Zn2MgO3 (P-3m1) by rigid-ion Morse (force field) -> cell volume per atom 9.2 A^3/atom
trigonal Mg2Al2S3Te2 (P-3m1), -1.6% biaxial strain in the (0001) plane by rVV10 -> cell volume per atom 24.0 A^3/atom
tetragonal Pd2AuZn3 (P4/mmm), at 5 GPa by DFT (r2SCAN) -> unit-cell edge length a 2.922 angstrom, c-axis length 9.894 angstrom, mass per unit volume 11.91 g/cm^3, mean nearest-neighbour distance 2.626 angstrom, shortest Au nearest-neighbour distance 2.716 angstrom, longest Au–neighbour distance in the first coordination sphere 2.922 angstrom
rhombohedral GdGa3O6 (R3), +2.4% uniaxial strain along [0001] by MGGAC -> magnetization M 0.70 Bohr magnetons per atom
rhombohedral ordered Ba0.5Sr0.5TeO3 (R-3) by DFT (r2SCAN) -> low-frequency dielectric constant 10.5
PdNiTe4 (P2/m), +2.25% shear strain between [001] and [010] by rSCAN -> DOS within ~0.2 eV of EF 0.461 states/eV per atom
tetragonal Ca2RhAuN (P4/mmm) by SG4 -> min. optical phonon freq. at Γ (imag. as negative) 34.11 1/cm
orthorhombic BaCdPt2O6 (Amm2) by DFT-PBEsol -> heat of formation -1.12 eV/atom
CsLiSe (P4/nmm) by SCAN -> heat of formation -1.37 eV/atom
monoclinic BeHgS2 (Cm) by PBEsol+D3(BJ) -> electron effective mass 0.19 mₑ
monoclinic HfGe3O8 (P2/m) by DFT (r2SCAN) (remark: without LO-TO splitting) -> highest phonon wavenumber at q = 0 (without LO–TO splitting) 838 1/cm
monoclinic RbKPdBr2Cl2 (P2/m) by MS2 (remark: doubtful: it includes the strain energy of another functional's geometry) -> heat of formation -1.41 eV/atom
tetragonal IrIn6 (P4/mmm), -3% biaxial strain in the (001) plane, other dimensions held by DFT-PBEsol -> DOS within ~0.2 eV of EF 0.476 states/eV per atom, average in-plane stress (σxx + σyy)/2 (tensile > 0) -4.980 GPa
orthorhombic V2CrCo6Al3 (Immm) by DFT-PBEsol -> formation energy referenced to the Fm-3m phases of CrCo2Al and VCo2Al -9.233 meV atom⁻¹, VRH Poisson's ratio 0.285, vL (polycrystal) 7.097 km/s, transverse elastic wave velocity in the polycrystal 3.892 km/s, Debye temperature derived from elastic moduli 573.8 K
triclinic ordered Mg0.2Cd0.6Hg0.2O (P1) by DFT (r2SCAN) -> cell volume per atom 15.5 A^3/atom
monoclinic Sb2O3 (P2_1/c), -3.6% biaxial strain in the (010) plane, other dimensions held by evGW0@r2SCAN -> calculated minimum vertical band gap 3.430 eV [measured: unstrained Sb2O3 (Pccn): band gap 3.32 eV (powder, UV-Vis diffuse reflectance)]
rhombohedral HfVSnS6 (R3) by vdW-DF3-opt1 -> DOS within ~0.2 eV of EF 0.338 states/eV per atom
cubic LaAl (Pm-3m) by hybrid DFT (HSE06) -> calculated bandgap 0.00 eV [measured: LaAl (Cmcm): band gap 0 eV (a metal, no gap)]
rhombohedral BeZnSeTe (R3m), +3% uniaxial strain along [1-100] by PBEsol+D3 -> calculated bandgap 1.16 eV
NiCN2 (P-6m2), at 8 GPa by LDA+U -> maximum atom-resolved spin moment 1.490 μB
Ir4Mg3In5 (P-43m) by PET-OMat-S (machine-learned potential) -> bulk modulus B0 92 GPa
trigonal Ba3HfZr2O9 (P-3m1) by hybrid DFT (HSE06) -> min. optical phonon freq. at Γ (imag. as negative) 85.78 1/cm
tetragonal MgPt2In (I4/mmm), -3% biaxial strain in the (001) plane by SevenNet-l3i5 (machine-learned potential) -> min. optical phonon freq. at Γ (imag. as negative) 90.71 1/cm
tetragonal MnSiAl (P4_2/mmc) by v2-sregTM -> magnetization M 0.37 Bohr magnetons per atom
cubic Li3TaS4 (P-43m) by PET-OMat-S (machine-learned potential) -> min. optical phonon freq. at Γ (imag. as negative) 95.54 1/cm
tetragonal Na2TeCl2Br4 (I4/m) by DFT-PBEsol -> electron effective mass 0.96 mₑ
tetragonal LaRuRhP2 (I-4m2) by DFT-PBEsol -> min. optical phonon freq. at Γ (imag. as negative) 90.45 1/cm
B3GaAs4 (P3m1) by DFT (r2SCAN) -> heat of formation -0.01 eV/atom
orthorhombic ZrWN (Imma), on the lattice of TiWN by BEEF-vdW -> DOS within ~0.2 eV of EF 0.378 states/eV per atom
BeIn2SnAs2P2 (C2) by DFT (r2SCAN) -> calculated bandgap 0.91 eV
trigonal ScGa5N6 (P3m1) by DFT-PBEsol -> low-frequency dielectric constant 11.2
orthorhombic ordered CsCo2Se1.5S0.5 (Amm2) by DFT-PBEsol -> heat of formation -0.56 eV/atom